PBE+D3(BJ) gives ordered In0.5Ga0.5Se0.5Te0.5 in No. 187 (+1.2% uniaxial strain along [11-20]) a lowest optical phonon at the zone centre (negative if imaginary) of 17.70 cm⁻¹.
AM05 predicts that AgCu2Sn in No. 6 has a theoretical band gap of 0.00 eV.
LDA predicts that CaF2-type nickel disilicide (-3% uniaxial strain along [110], other dimensions held) has a theoretical band gap of 0.00 eV.
When Si0.5Ge0.5 (diamond-type random alloy, Fd-3m) is measured, the highest zone-centre phonon is 490 cm⁻¹ (film, 300 K, Raman scattering). Tersoff (force field) gives SiGe in P63mc (-1.5% biaxial strain in the (0001) plane) (remark: without LO-TO splitting) a highest zone-center phonon frequency of 526 cm⁻¹.
r²SCAN predicts that Mg4Co2O7 in No. 36 has a largest spin moment on one atom of 2.790 μB.
r²SCAN gives chalcopyrite silver thioaluminate (on the lattice of AgGaS2) a mean distance to the nearest neighbour of 2.344 Å and a mean distance from the Al site to its 4 nearest neighbours of 2.265 Å.
GGA-PBEsol predicts that Li2CoMn3O8 in R3m (-0.5% biaxial strain in the (0001) plane) has a theoretical band gap of 0.00 eV.
GGA-PBEsol predicts that GeZnSi2O6 in No. 146 has a volume of 12.3 Å³ per atom.
LDA predicts that InBAl2P4 in Pm (on the lattice of InBAl2As4) has a mean distance to the nearest neighbour of 2.265 Å and a mean distance from the P site to its first shell of neighbours of 2.334 Å.
r²SCAN gives ordered SrZr0.5Ti0.5O3 in No. 25 (remark: doubtful) a hole mass (harmonic mean over directions) of 1.372 m_e.
r²SCAN gives Ba3ZrHf2O9 in No. 123 a mean electron effective mass of 0.54 electron masses.
GGA-PBEsol gives a sheet of ReSSe a density of states within about 0.2 eV of the Fermi level of 0.267 states/eV per atom.
LDA predicts that a two-dimensional crystal of lanthanum tritelluride (LaTe3) has a density of states within about 0.2 eV of the Fermi level of 0.234 states/eV per atom.
PET-OMAD-S (machine-learned potential) predicts that GePb4C5 in R3m has a volume of 17.0 Å³ per atom.
GGA-PBE predicts that ScAl3O6 in No. 6 has a density of 3.432 g/cm³, a mean distance to the nearest neighbour of 1.844 Å, a lattice constant a of 5.568 Å, a lattice constant b of 3.004 Å, a lattice constant c of 6.607 Å and a β of the conventional cell of 103.7 °.
GGA-PBE gives ordered Sr0.5Ca0.5RuO3 in No. 121 (+1.2% biaxial strain in the (001) plane) a density of states within about 0.2 eV of the Fermi level of 0.523 states/eV per atom, a spin polarisation near the Fermi level of -40.84 %, a largest spin moment on one atom of 1.010 μB, an energy relative to the unstrained cell of 3.080 meV/atom and a mean in-plane stress, positive in tension of 3.221 GPa.
revPBE gives ordered Hf0.5Ti0.5VSe4 in No. 35 a density of states within about 0.4 eV of the Fermi level of 0.540 states/eV per atom, a spin polarisation near the Fermi level of 67.06 % and a largest spin moment on one atom of 1.333 μB.
GGA-PBE predicts that lisitsynite (KBSi2O6) (+3% uniaxial strain along [001]) has a theoretical band gap of 5.51 eV.
PET-MAD-S 1.6 (machine-learned potential) predicts that In4ScAlN6 in P3m1 has a formation energy of -0.61 eV per atom.
GGA-PBEsol gives ordered Hf0.25Ti0.75O2 in No. 8 a volume of 12.6 Å³ per atom.
r²SCAN gives Sr2CaMn3O6 in No. 69 a largest spin moment on one atom of 4.240 μB.
TASK gives InGaAlP3 in P3m1 (-2% biaxial strain in the (0001) plane) a hole mass (harmonic mean over directions) of 0.318 m_e.
HSE06@PBE predicts that ordered Na0.5Li0.5NbO3 in No. 146 (+3% biaxial strain in the (11-20) plane, other dimensions held) has a theoretical smallest direct gap of 5.922 eV.
GGA-PBEsol gives ordered SrHf0.5Ti0.5O3 in No. 25 a mean electron effective mass of 1.49 electron masses.